Simulation summary

Crystal; Symmetry; Functional; V/N [A^3/atom]; expt.
AuAg2La3; P4/mmm; DFT-r2SCAN; 27; -
Au5MgGe; P4/mmm; DFT-r2SCAN; 18; -
Sc6Ge2AsS3; C2/m; DFT-r2SCAN; 19; -
Ta4MnC2S4; P2/m; DFT-r2SCAN; 15; -
Rh6Mo3V; P2_1/m; DFT-r2SCAN; 14; -
RuBaO4Cl; P-1; DFT-r2SCAN; 21; -
Ca2Pt7GaP3; I-4m2; DFT-r2SCAN; 17; -
AuRuSc2; P4/mmm; DFT-r2SCAN; 18; -
Fe4NiMgO8; R3m; r²SCAN+U; 11; -
C14H10O10; P-1; r²SCAN+rVV10; 9; volume 9.08 Å³/atom (100 K, diffraction)
ZnPdLa4; P4/mcc; DFT-r2SCAN; 30; -
Au4ZrSc; P4/mmm; DFT-r2SCAN; 19; -